Computed values

## SnGeSi2O8 in Pmmm, +2% biaxial strain in the (001) plane
PBEsol results
effective mass of electrons: 0.27 mₑ

## Ag2TaNbO6 in R3
PBE+U results
effective mass of electrons: 0.85 mₑ

## ZrTiN$_{2}$O in Cm, monoclinic, at 5 gigapascals
PBEsol results
effective mass of electrons: 1.14 mₑ

## GeSi$_{2}$N$_{4}$ in Cc, monoclinic, uniaxial strain ∥ [001]: -3%
PBEsol results
effective mass of electrons: 0.52 mₑ

## PbSnS$_{2}$ in P2$_{1}$/c, monoclinic
LDA results
remark: doubtful: the k-points may have missed a band edge, or a crossing of bands
effective mass of electrons: 0.22 mₑ

## InGa$_{7}$Se$_{8}$ in P3m1, trigonal, +3.6% [1$\bar{1}$00]/[0001] shear strain
r2SCAN+D3(BJ) results
effective mass of electrons: 0.14 mₑ

## LiTlF$_{4}$ in R$\bar{3}$m, rhombohedral
PBE results
effective mass of electrons: 0.64 mₑ

## GeS, free-standing 2D crystal
PBEsol results
effective mass of electrons: 0.17 mₑ

## MgCdPb$_{2}$O$_{4}$ in Pm, monoclinic, +5.4% [001]/[010] shear strain
mBJ results
effective mass of electrons: 0.65 mₑ

## NaLiNb$_{2}$O$_{6}$ in R3, rhombohedral, uniaxial strain ∥ [0001]: -0.8%
GLLB-SC results
effective mass of electrons: 1.60 mₑ

## NaLaHf$_{2}$O$_{6}$ in Pmm2, orthorhombic
PBE results
remark: doubtful
effective mass of electrons: 0.59 mₑ

## α-Ga$_{2}$O$_{3}$, +1.5% equibiaxial strain in (0001)
PBEsol results
effective mass of electrons: 0.21 mₑ
observed: Ga2O3 (alpha (corundum, rhombohedral), R-3c): electron mass 0.316 m_e (film, along c, infrared ellipsometry)

## Hf$_{2}$SnGeO$_{8}$ in Cmmm, orthorhombic, +0.5% equibiaxial strain in (001)
SCAN results
effective mass of electrons: 0.35 mₑ

## NaYC2O6 in C2, -0.8% uniaxial strain along [100]
PBE results
remark: doubtful
effective mass of electrons: 2.12 mₑ

## Cd$_{2}$TiSiO$_{6}$ in Fm$\bar{3}$m, cubic
PW91 results
effective mass of electrons: 0.20 mₑ

## Pb2TiSnO6 in P4/mmm
r2SCAN results
remark: doubtful
effective mass of electrons: 0.78 mₑ

## spinel CdAl$_{2}$O$_{4}$, uniaxial strain ∥ [001]: +1.6%
PBEsol results
effective mass of electrons: 0.30 mₑ

## BaSrTi$_{2}$O$_{6}$ in P4/mmm, tetragonal, -2.4% equibiaxial strain in (100)
PBE results
effective mass of electrons: 0.58 mₑ

## WTeMo2O12 in Cm, -1% biaxial strain in the (001) plane
PBEsol results
effective mass of electrons: 0.71 mₑ

## InAlPAs in Pmm2, orthorhombic, uniaxial strain ∥ [100]: +1%
PBEsol results
effective mass of electrons: 0.10 mₑ

## thenardite (Na$_{2}$SO$_{4}$) in Fddd, orthorhombic
PBEsol results
effective mass of electrons: 0.52 mₑ

## LiInO2 in I41/amd, +1.2% biaxial strain in the (001) plane
RPBE results
effective mass of electrons: 0.28 mₑ

## Ge4S2SeTe in Cm
rev-vdW-DF2 results
effective mass of electrons: 0.24 mₑ

## Pb2ZrTiO6 in R3m, -1% biaxial strain in the (0001) plane
r2SCAN results
effective mass of electrons: 1.32 mₑ

## Mo$_{2}$S$_{3}$Se in P2$_{1}$/m, monoclinic, uniaxial strain ∥ [010]: +1.5%
optB88-vdW results
remark: doubtful
effective mass of electrons: 0.84 mₑ

## Al$_{4}$PAs$_{2}$Sb in Pmm2, orthorhombic
PBEsol results
effective mass of electrons: 0.27 mₑ

## monoclinic AlNbO4 in C2/m, +0.5% uniaxial strain along [100]
RPBE results
remark: doubtful
effective mass of electrons: 1.43 mₑ

## WSeS in P-6m2, -2.25% uniaxial strain along [11-20], other dimensions held
PBE+D3(BJ) results
remark: doubtful
effective mass of electrons: 0.53 mₑ

## Mg$_{2}$SnSiN$_{4}$ in I$\bar{4}$, tetragonal, (001) biaxial strain, ε$_{∥}$ = +2%, ε$_{⊥}$ = 0
PBE+D3 results
effective mass of electrons: 0.25 mₑ

## W2Se3Te, sheet
PBE results
remark: doubtful: the k-points may have missed a band edge, or a crossing of bands
effective mass of electrons: 0.40 mₑ

## SnSi5C6 in P3m1
PBE results
effective mass of electrons: 0.42 mₑ

## ScCdInO$_{4}$ in R3m, rhombohedral, -3% equibiaxial strain in (11$\bar{2}$0)
PBE results
effective mass of electrons: 0.28 mₑ